Calculated properties

PET-OMat-S+D3(BJ) (machine-learned potential) run on Hf2SnS2Se4 in P3m1 finished: volume = 23.8 Å^3/atom
r²SCAN run on RuPd2NiSi4 in Pm, -0.5% uniaxial strain along [010] finished: average DOS within approximately ±0.2 eV of the Fermi level = 0.211 states/eV per atom, E_strain = 0.099 meV per atom, tension-positive uniaxial stress = -0.636 GPa
r²SCAN run on rhombohedral Nb7Ni6 in R-3m, -1% uniaxial strain parallel to [1-100] finished: lattice parameter c = 26.86 Å, density = 8.996 g/cm^3, mean NN distance = 2.550 Å, minimum first-shell coordination distance d_min of Nb = 2.545 Å, maximum first-shell Nb–neighbour separation r_max = 3.147 Å, ⟨ε_⊥⟩ = 0.303 %
r2SCAN-L run on rhombohedral ordered CoGa0.75Al0.25 in R-3m finished: average DOS within approximately ±0.2 eV of the Fermi level = 0.626 states/eV per atom
vdW-DF-cx run on tetragonal Cu2ZnTiSe4 in I-42m finished: calculated min. direct gap = 0.601 eV
HSE run on orthorhombic Ti3SnO8 in Immm finished: formation enthalpy = -2.79 eV/atom
GGA-PBEsol run on monoclinic Zr2Nb3Te4 in Cm finished: average DOS within approximately ±0.2 eV of the Fermi level = 0.470 states/eV per atom
HSE run on monoclinic C5Cl3MnO5Sn in P21/c, biaxially strained by +2% in the (001) plane finished: m_e* = 1.78 m₀
PET-OMat-S+D3(BJ) (machine-learned potential) run on monoclinic C3H9ClSi in P21/m, at 1 gigapascals finished: volume = 9.9 Å^3/atom [experiment: C3H9ClSi (P21/m) at ambient pressure: volume 11.72 Å³/atom (157 K, diffraction)]
r²SCAN run on tetragonal RhCo3Ni2Pt6 in I4/mmm (remark: doubtful) finished: formation enthalpy = -0.13 eV/atom
AM05 run on cubic Ca2ZnSn in Fm-3m finished: volume = 25.8 Å^3/atom
GGA-PBEsol run on orthorhombic IrCu3Al4 in Cmmm finished: formation enthalpy = -0.41 eV/atom
PET-OMat-S (machine-learned potential) run on trigonal AgGaS2 in P3m1, -1.5% uniaxial strain parallel to [11-20] finished: E_strain = -8.846 meV per atom, tension-positive uniaxial stress = 1.914 GPa
HSE run on tetragonal ordered IrGe0.5Si0.5 in P4/nmm finished: average DOS within approximately ±0.2 eV of the Fermi level = 0.484 states/eV per atom
r2SCAN+D3(BJ) run on monoclinic InSb3S3Te3 in Pm finished: volume = 28.9 Å^3/atom
r2SCAN-L run on hcp Ni, +3% uniaxial deformation along [0001], cell otherwise fixed finished: average DOS within approximately ±0.2 eV of the Fermi level = 1.686 states/eV per atom, average v_F = 2.493 10⁵ m/s, spin polarization near the Fermi level = -80.65 %, maximum atom-resolved spin moment = 0.681 Bohr magnetons, E_strain = 10.29 meV per atom, tension-positive uniaxial stress = 9.351 GPa [experiment: unstrained Ni (fcc, Fm-3m): ordered moment 0.6 μB (for Ni, 0 K, neutron diffraction)]
GGA-PBEsol run on tetragonal Mn2IrCo2PdGa2 in P-4m2 finished: average DOS within approximately ±0.2 eV of the Fermi level = 0.365 states/eV per atom, spin polarization near the Fermi level = 61.04 %, maximum atom-resolved spin moment = 3.216 Bohr magnetons
GGA-PBEsol run on rhombohedral Ba4AgAu2Bi in R-3m finished: average DOS within approximately ±0.4 eV of the Fermi level = 0.569 states/eV per atom
DFT-LDA run on hexagonal Hf2RuAl3 in P63/mmc, +3.6% uniaxial deformation along [11-20], cell otherwise fixed finished: average DOS within approximately ±0.4 eV of the Fermi level = 0.800 states/eV per atom
r²SCAN run on monoclinic IrFe5 in C2/m finished: average DOS within approximately ±0.2 eV of the Fermi level = 1.479 states/eV per atom
DFT-LDA run on trigonal V2Pt2Se5Te3 in P3m1, NSP calculation finished: average DOS within approximately ±0.4 eV of the Fermi level = 0.696 states/eV per atom
SCAN run on As2O3 in P63mc, at 12 GPa finished: calculated VBM–CBM gap = 1.59 eV [experiment: As2O3 (phase not stated) at ambient pressure: band gap 4.0 eV (approximate value)]
PET-OMat-S (machine-learned potential) run on monoclinic Li2HgSiS3Se in Cm, Cm chemical order, 50% hetero-pairs finished: volume = 22.3 Å^3/atom
r²SCAN run on Ge3AsO4F3 in R3, at 8 GPa finished: m_e* = 0.77 m₀
GGA-PBEsol run on tetragonal Pb2SnZr3O9 in P4/mmm (remark: doubtful) finished: reciprocal of the direction-averaged inverse hole effective mass = 0.455 m₀
rev-vdW-DF2 run on V2SnS4Se2 in P3m1 finished: net magnetic moment μ = 0.13 μB per atom
HSE run on rhombohedral Ba2LaTaO6 in R-3, biaxially strained by -1.5% in the (11-20) plane (remark: doubtful: the cells may differ in a second way, such as a distortion that only some of them made, so their differences needn't come from the stated change) finished: minimum first-shell coordination distance d_min of Ba = 2.688 Å, maximum first-shell Ba–neighbour separation r_max = 2.766 Å, lattice strain Δd/d_0 of the (11-20) planes = 1.319 %
r2SCAN+D3(BJ) run on monoclinic Zr2SnSSe5 in Cm, biaxially strained by +0.8% in the (001) plane finished: maximum first-shell S–neighbour separation r_max = 2.680 Å, lattice strain Δd/d_0 of the (001) planes = -0.489 %
PBEsol+DMFT run on trigonal TaNb2MoCo8 in P3m1 finished: largest local d moment surviving at long times in the paramagnet = 0.422 Bohr magnetons, max. instantaneous d moment = 1.821 Bohr magnetons, QP mass enhancement = 1.491
HSE run on CaCoS2O8 in C2/m, -0.5% uniaxial strain along [100] finished: calculated VBM–CBM gap = 4.98 eV
r²SCAN run on orthorhombic SrPdCoAl5 in Imm2 finished: formation enthalpy = -0.50 eV/atom
HSE run on β-PbO2, biaxially strained by +3% in the (001) plane finished: energy at which optical absorption first reaches 10 per micrometre = 2.086 eV, optical reflectance for 589 nm light = 19.05 %, refractive index at 589 nm = 2.438, extinction coefficient κ (λ = 589 nm) = 0.477, refractive index at 193 nm = 1.835, extinction coefficient κ (λ = 193 nm) = 1.049 [experiment: unstrained PbO2 (plattnerite, P42/mnm): refractive index 2.3 (at 671 nm, nearly opaque, no birefringence seen)]